Computed values

[GGA-PBEsol] kesterite copper zinc tin selenide, -1% uniaxial strain along [100]: cell volume per atom = 22.7 Å³ per atom [expt.: unstrained Cu2ZnSnSe4 (I-42m): volume 22.93 Å³/atom (diffraction)]
[EAM (force field)] tetragonal CoCu₃Pt₄ (P4/mmm, no. 123): cell volume per atom = 12.8 Å³ per atom
[r2SCAN+D3(BJ)] orthorhombic scandium oxide bromide (ScOBr) (Pmmn, no. 59): cell volume per atom = 20.2 Å³ per atom [expt.: volume 20.36 Å³/atom (293 K, diffraction)]
[r²SCAN] rhombohedral CuAlSeTe (R3m, no. 160): cell volume per atom = 24.7 Å³ per atom
[r2SCAN+SOC] orthorhombic Ti₂MoGe₆ (C222, no. 21): cell volume per atom = 15.5 Å³ per atom
[GGA-PBEsol] tetragonal Nb₇Sn (I4/mmm, no. 139), -1.2% biaxial strain in the (110) plane: cell volume per atom = 17.8 Å³ per atom
[SevenNet-l3i5 (machine-learned potential)] tetragonal Sr₂CuGaO₃S (P4/nmm, no. 129): cell volume per atom = 15.1 Å³ per atom
[HSE06] AlPO2Se2 (P1): cell volume per atom = 21.7 Å³ per atom